DFT results

Crystal	Symmetry	System	Theory	Result	observed
Be7SiN6	P31m	-	r2SCAN, of the electrons alone, at long wavelengths	refractive index 2.093; birefringence 0.104	-
tetragonal LaCdSbO	P4/nmm	-	r2SCAN	density 6.98 g/cm³; energy above competing phases -44 meV/atom; cohesive energy 4.52 eV/atom	-
rhombohedral LiPdF$_{2}$	R$\bar{3}$m	compare: mixture	PBEsol	band gap in PBEsol 0.00 eV	-
thenardite-type cadmium orthosilicate	-	-	r2SCAN	mean mass of the heavier carrier 3.46 mₑ; ratio of the heavier carrier's mean mass to the lighter one's 10.76	-
monoclinic Ba(N$_{3}$)$_{2}$ (barium azide)	C2/m	-	r2SCAN	formation energy -0.2 eV per atom	Ba(N3)2 (P21/m): formation enthalpy = -22.26 kJ/mol (thermochemical measurement)
trigonal Ba$_{3}$Ga$_{3}$TaSi$_{2}$O$_{14}$ (BTGS)	P321	-	r2SCAN	density 5.48 g/cm³; energy above competing phases -23 meV/atom; cohesive energy 6.03 eV/atom	-
LaCoBe2	Cmmm	-	r2SCAN+rVV10	volume 17 Å³ per atom	-
trigonal Lu$_{2}$In$_{4}$O$_{9}$	P$\bar{3}$c1	-	r2SCAN	electronic permittivity by r2SCAN 4.24	-